First-principles data

r2SCAN predicts that CsBa2CrTe4 in C2221 has a cell volume per atom of 40 Å^3/atom.

r2SCAN predicts that Ta2RuPtSn2 in #115 has a cell volume per atom of 20 Å^3/atom.

PBE predicts that Cs4Pb9 in #107 has a cell volume per atom of 50 Å^3/atom.

r2SCAN gives Sr3CrIr2O9 in #123 a cell volume per atom of 12 Å^3/atom.

r2SCAN predicts that Gd2ReRu3 in #194 has a cell volume per atom of 18 Å^3/atom.

r²SCAN+rVV10 predicts that AgNbMoO6 in #62 has a cell volume per atom of 13 Å^3/atom.

r2SCAN predicts that calcium magnesium silicide in #189 (non-spin-polarized) has a cell volume per atom of 23 Å^3/atom. Experiment gives CaMgSi (Pnma) a volume of 22.68 Å³/atom (100 K, diffraction).

r2SCAN predicts that strontium azide in #97 has a cell volume per atom of 15 Å^3/atom.